Computed values

Formula	Symmetry	System	Method	Remark	Result	expt.
Sn₂PtS₆	P3̄m1	-	HSE06	-	calculated direct gap E_g,dir 2.222 eV	-
Ge₂V₂Te₅	P3̄m1	P-3m1 order with 43% unlike pairs	rVV10	-	largest local magnetic moment (spin contribution) 2.121 μB; relative energy vs. the P3̄m1 ordering with 29% heteroatomic pairs -16.35 meV atom⁻¹	-
ZrTiCu₂	P4mm	+0.5% biaxial strain in the (001) plane	PBEsol	doubtful	DOS within ~0.4 eV of E_F 1.113 states/eV per atom	-
Pb₂ZrRuO₆	P4mm	at 7.5 GPa	revTPSS	-	DOS within ~0.2 eV of E_F 0.267 states/eV per atom; spin polarization around the Fermi energy -43.83 %; largest local magnetic moment (spin contribution) 1.231 μB	-
beta-lutetium pyrosilicate	-	-	PBEsol	without LO-TO splitting	highest phonon wavenumber at q = 0 (without LO–TO splitting) 1088 cm^-1	-
Ga₃As₂Sb	P3m1	-	HSEsol	-	calculated E_gap 0.00 eV	-
1T-TaSe2	P-3m1	at 2 GPa	rev-vdW-DF2	-	mean atomic volume 21.1 Å³ per atom	TaSe2 (P63/mmc) at ambient pressure: volume 21.67 Å³/atom (diffraction)
ZrNiCu	P6̄2m	+0.75% uniaxial strain along [1-100]	PET-OMAD-S (machine-learned potential)	-	mean atomic volume 14.5 Å³ per atom	-
PdSnSe	P213	-	MACE-MPA-0 (machine-learned potential)	-	Hill shear modulus 25.41 GPa; Young's modulus (Voigt–Reuss–Hill average) 68.00 GPa; single-crystal elastic constant C11 105.7 GPa; single-crystal elastic constant C12 52.01 GPa; single-crystal elastic constant C44 24.49 GPa; Hill-averaged Poisson ratio 0.338	-
GeSi₃	Imm2	-	PBE0@PBE	-	calculated E_gap 1.48 eV	-
In3PAsSb	P3m1	-	PET-OMat-S (machine-learned potential)	-	mean atomic volume 30.8 Å³ per atom	-
SrMnCoAs₂	I4̄m2	-0.8% biaxial strain in the (001) plane	MACE-MPA-0 (machine-learned potential)	-	total energy per atom referenced to zero strain 0.602 meV atom⁻¹; mean in-plane normal stress in the tension-positive convention -0.622 GPa	-
SbTaSe₄	Cmmm	-	PBE	-	calculated E_gap 0.00 eV	-
AgCrTaO₄	P4₃22	-	PBE+U	-	unit-cell edge length a 6.621 Å; c 8.784 Å	-
hcp scandium	-	+2.25% biaxial strain in the (10-10) plane, other dimensions held	MACE-MPA-0 (machine-learned potential)	without LO-TO splitting	highest phonon wavenumber at q = 0 (without LO–TO splitting) 207 cm^-1	unstrained Sc (P63/mmc): highest zone-centre phonon 230.5 cm⁻¹ (inelastic neutron scattering)
AgCu2Sn	Pm	-	r2SCAN	-	DOS within ~0.2 eV of E_F 0.233 states/eV per atom	-